First-principles data

BeCu2GeSe4 (space group I-42m) / HSE06 / volume 20.4 Å³/atom
K2NaAlP2 (space group Ibam) / r2SCAN / volume 25.2 Å³/atom
Bi5KS8 (space group Cm) / r2SCAN+rVV10 / volume 28.4 Å³/atom
antiperovskite tetramanganese nitride / r2SCAN / volume 12.6 Å³/atom [experimental value: volume = 11.57 Å³/atom (diffraction)]
Ru2NaRb3O8 (space group P-3m1) / r2SCAN / volume 17.9 Å³/atom
Au2TiIn (space group Fm-3m) / r2SCAN / volume 18.1 Å³/atom [experimental value: volume = 17.38 Å³/atom (diffraction)]
C36 Laves phase Ni2Mg / r2SCAN+rVV10 / volume 12.7 Å³/atom [experimental value: volume = 13.29 Å³/atom (diffraction)]
β-GaO(OH) (space group Pmn21) / HSE06 / volume 7.9 Å³/atom [experimental value: GaO(OH) (Pnma): volume = 8.19 Å³/atom (diffraction)]
GaNd3O6 (space group Cmc2_1) / r2SCAN / volume 14.9 Å³/atom [experimental value: volume = 14.77 Å³/atom (diffraction)]
Cu5Sc4La (space group P4/mmm) / r2SCAN / volume 18.1 Å³/atom
Sr2CaP2O8 (space group R-3m) / HSE06 / volume 12.5 Å³/atom
ordered Mg0.6Hg0.4Se (space group C2) / r2SCAN+rVV10 / volume 27.1 Å³/atom
Y2Si3O3N4 (space group P-42_1m) / r2SCAN / volume 11.8 Å³/atom
TiBa4O6 (space group R-3c) / r2SCAN / volume 17.5 Å³/atom
B2 MnNi (space group Pm-3m) / r2SCAN / volume 12.5 Å³/atom [experimental value: volume = 13.23 Å³/atom (diffraction)]
C14 Be2V (space group P6_3/mmc) / r2SCAN / volume 9.7 Å³/atom
sillenite FeBi25O40 (space group P23) / r2SCAN+U / volume 16.3 Å³/atom
AlCr3Nb2 (space group R-3m) / r2SCAN / volume 14.1 Å³/atom
Au2CaO4 (space group I4_1/a) / r2SCAN+U / volume 13.0 Å³/atom [experimental value: volume = 12.86 Å³/atom (diffraction)]
C49 hafnium digermanide / r2SCAN+rVV10 / volume 17.6 Å³/atom [experimental value: volume = 18.03 Å³/atom (diffraction)]
rooseveltite (bismuth orthoarsenate) / HSE06 / volume 13.7 Å³/atom [experimental value: volume = 13.35 Å³/atom (diffraction)]
barium aluminum oxide (BaAl2O4) (space group P6_3) / r2SCAN / volume 14.9 Å³/atom [experimental value: BaAl2O4 (P6322): volume = 14.88 Å³/atom (diffraction)]
Mg7Pd2Ga2 (space group C2/m) / r2SCAN / volume 18.4 Å³/atom
OsCoS4 (space group P2_1/c) / r2SCAN / volume 14.6 Å³/atom
brown phase CuNd2BaO5 / r2SCAN+U+rVV10 / volume 14.5 Å³/atom [experimental value: volume = 14.52 Å³/atom (diffraction)]
Ga2SiO5 (space group Pnnm) / r2SCAN / volume 11.6 Å³/atom
inverse perovskite InSm3N / r2SCAN / volume 24.1 Å³/atom [experimental value: volume = 23.64 Å³/atom (diffraction)]
Sr2Ni (space group C2/m) / r2SCAN / volume 37.6 Å³/atom
Ag5Mg5Sr2 (space group Pmmm) / r2SCAN / volume 23.5 Å³/atom
Lu2Se (space group P6_3/mmc) / r2SCAN / volume 25.6 Å³/atom
ZnRh6Zr (space group P4/mmm) / r2SCAN / volume 14.5 Å³/atom
Ba5Te3I3 (space group C2/m) / r2SCAN / volume 47.0 Å³/atom